Simulation summary

La₆CSb₂ (space group Fm-3m), (111) slab, film thickness 11.5 Å; GGA-PBEsol; work function: 2.91 eV
TiPtAu (space group I4mm), (110) slab, film thickness 11.8 Å; TASK; calculated band gap: 0.00 eV
Sc₃SiC (space group Pm-3m); HSE12; Poisson's ratio (Hill average): 0.170
Ag2SnSe3 (space group Cmc21), (010) surface, 7.3 Å film; DFT-LDA; calculated band gap: 0.62 eV; vs expt.: bulk Ag2SnSe3 (phase not stated): band gap 0.81 eV (293 K, photoelectric gap, photoconductivity)
ordered Mg₀.₂₅Zn₀.₇₅O (space group I4/mmm), (100) slab, film thickness 4.3 Å; HISS; calculated smallest direct gap: 4.291 eV; vs expt.: Mg0.25Zn0.75O (alloy, wurtzite, P63mc): band gap 3.8 eV (film, 300 K, optical absorption)
Rh₄PdAl₅ (space group P4/mmm), neutral v_Pd, 40-atom cell, μi = μi(pure element); r2SCAN+SOC (remark: doubtful: it includes the strain energy of another functional's geometry); formation energy: 1.73 eV
Sr2UCuAgS5 (space group Cm); r²SCAN (remark: doubtful: it includes the strain energy of another functional's geometry); energy of mixing from Sr2UCu2S5 and Sr2UAg2S5 in the C2/m structure: 7.258 meV/atom
NaBrF₂ (space group P6₃/mmc), Cl_Br, 1/8 substitution; HSE (remark: doubtful: it includes the strain energy of another functional's geometry); substitution energy: 0.44 eV
Sc3P2 (space group Pnma); r²SCAN; lattice constant a: 6.944 Å; lattice constant b: 3.774 Å; lattice constant c: 14.43 Å
ZrNH (space group F-43m), (110) slab, film thickness 3.5 Å; HSE; distance between the film's outermost nuclei: 2.142 Å; shortest distance between two atoms: 1.985 Å
Ru₂AlP (space group Cmcm), (100) slab, film thickness 7.7 Å; SOGGA (remark: doubtful); density of states within about 0.2 eV of the Fermi level: 0.464 states/eV per atom
ordered PbS₀.₅Se₀.₂₅Te₀.₂₅ (space group C2/m), (100) slab, film thickness 21.1 Å; r²SCAN; ionization energy: 5.23 eV
Nb₂Ru₃In (space group P4/mmm), (110) slab, film thickness 6.7 Å; BEEF-vdW (remark: doubtful: it includes the strain energy of another functional's geometry); surface energy: 1.81 J/m²
Fe₂Ni₅ (space group C2/c), (100) slab, film thickness 10.9 Å; HSE (remark: doubtful: it includes the strain energy of another functional's geometry); surface energy: 2.10 J/m²
Ag2HfCl6 (space group P-31m), sheet, 3 layers; optB88-vdW (remark: doubtful: the cell may not be fully relaxed); ionization energy: 7.17 eV
MoPd₂ (space group Cmcm); r2SCAN-L; calculated band gap: 0.00 eV